Task: estimate the DFT (r2SCAN) result for the (11-20) surface of Y4PdCu2Zn (R-3m) (4.9 Å film).
Answer: γ_surf 1.12 J/m2

Task: estimate the hybrid DFT (HSE06) result for a (110) film of NbVMn2 (about 10 Å thick).
Answer: DOS within ~0.2 eV of EF 0.460 states/eV per atom

Q: What does HISS give for a freestanding sheet of TiZr2S6?
A: The calculated widest band gap in the vicinity of the Fermi level is 2.074 eV and the calculated highest occupied to lowest unoccupied eigenvalue gap is 2.074 eV.

Task: estimate the hybrid DFT (HSE06) result for neutral V_O in LuRbO2 (P6_3/mmc) (32-atom host supercell, chemical potentials taken from the elemental phases) (remark: doubtful: it includes the strain energy of another functional's geometry).
Answer: ΔEf 6.76 eV

Task: estimate the optB88-vdW result for As substituting for Se in Zn3Se2Te (I-4m2) (1 in 10) (remark: doubtful: it includes the strain energy of another functional's geometry).
Answer: substitution energy 1.79 eV

Q: What does SCAN+rVV10 give for a (11-20)-oriented ordered LiBa0.5Ca0.5P surface (P-3m1) (d_slab = 11.0 Å)?
A: The electron affinity χ is 2.13 eV.

Task: estimate the HSE03 result for a (0 0 1)-oriented Al6CoRh2Ru3 surface (Immm) (d_slab = 18.8 Å).
Answer: calculated band gap Eg 0.00 eV

Q: What does hybrid DFT (HSE06) give for Ag_Cd in Cd2Mg2CsAs3 (Pmmm) (1/8 substitution) (remark: doubtful: it includes the strain energy of another functional's geometry)?
A: The substitution energy is 1.06 eV.

Task: estimate the MS1 result for a neutral Al vacancy (site 3 of 3) in Ga3Al3P4As2 (Pm) (24-atom cell, from the pure elements) (remark: doubtful: it includes the strain energy of another functional's geometry).
Answer: ΔEf 4.92 eV

Task: estimate the HSEsol result for a (0 1 0)-oriented ZnTe surface (Pmmn) (d_slab = 19.8 Å).
Answer: calculated band gap Eg 2.16 eV
In experiments on bulk ZnTe (cubic, F-43m), the band gap is 2.25 eV (300 K).

Q: What does DFT (r2SCAN) give for a (1 0 0)-oriented Pd2SrP4 surface (I4/mmm) (d_slab = 3.4 Å)?
A: The mean nearest-neighbour distance is 2.406 Å, the slab thickness between the outermost nuclei is 3.136 Å and the min. internuclear distance is 2.221 Å.

Q: What does DD-r²SCANH give for neutral V_Sn in SnCaN2 (R-3m) (28-atom supercell)?
A: The calculated widest band gap in the vicinity of the Fermi level is 1.201 eV, the calculated highest occupied to lowest unoccupied eigenvalue gap is 0.000 eV, the total spin moment per cell is 4 μ_B and the largest on-site spin moment is 0.462 μ_B.
As measured, undoped SnCaN2 (R-3m) has a band gap of 2.3 eV (UV-vis diffuse reflectance).

Q: What does DFT (PBEsol) give for BiTi (P2_13)?
A: The V/N is 20.9 Å³ per atom.

Task: estimate the hybrid DFT (HSE06) result for Ta substituting for Sb (5-fold site) in stibnite Sb2S3 (Pnma) (1 in 16) (remark: doubtful: the moment doesn't fit the electron count, so bands are partly filled on this k-mesh).
Answer: calculated widest band gap in the vicinity of the Fermi level 0.844 eV, calculated highest occupied to lowest unoccupied eigenvalue gap 0.000 eV, total spin moment per cell 1 μ_B and largest on-site spin moment 0.531 μ_B
Experiment gives undoped Sb2S3 (antimonite, Pnma) a band gap of 1.7 eV.

Task: estimate the SG4 result for Al2Au6Pd3Ni5 (C2) (remark: doubtful: it includes the strain energy of another functional's geometry).
Answer: mixing energy relative to Pd4Au3Al and Ni4Au3Al in the I4/mmm structure 20.12 meV atom⁻¹

Q: What does vdW-DF-cx give for a neutral Ti vacancy (site 1 of 2) in Ti4AlSiC2 (P-6m2) (32-atom cell, from the pure elements) (remark: doubtful: it includes the strain energy of another functional's geometry)?
A: The ΔEf is 5.44 eV.